thallium antimony ditelluride [#2] by r2SCAN+rVV10 => density 7.09 g/cm³, cohesive energy 2.75 eV/atom; vs experimental value: TlSbTe2 (R-3m): density = 7.26 g/cm³
half-Heusler ZrPtPb by PBE => magnetic moment 0.00 μB per atom
CaLa2ZrO6 [P21] by r2SCAN => density 5.58 g/cm³, energy above competing phases 62 meV/atom, cohesive energy 6.86 eV/atom
LuWN3 [R3c] by HSE06, on the structure from r2SCAN+rVV10, of the electrons alone, at long wavelengths => refractive index in HSE06 3.109, birefringence in HSE06 0.434
NaTl2AlF6 [#225] by r2SCAN => magnetic moment 0.00 μB per atom
K7Cu2F11 [Amm2] by r2SCAN => calculated least direct gap 1.43 eV
MnInCl3 [Pm-3m] by r2SCAN+U+rVV10 => volume 24.8 Å³ per atom
guanajuatite (dibismuth triselenide) by PBE => volume 30.5 Å³ per atom; vs experimental value: volume = 28.11 Å³/atom (diffraction)
SnMoN2S [P3m1] by r2SCAN => formation energy -0.20 eV per atom
cobaltic fluoride [#15] by r2SCAN+U fit to orders => Curie-Weiss temperature by the fit to orders -565 K, magnon speed by the fit to orders 22.9 km/s, mean-field Néel temperature by the fit to orders 522 K
GdLuS3 [Cmcm] by r2SCAN+rVV10 => largest atomic moment 6.97 μB, magnetisation 0.74 T, lead of parallel spins over the best other order 0.0 meV per magnetic atom
BaZnOTe [#63] by HSEsol => magnetic moment 0.00 μB per atom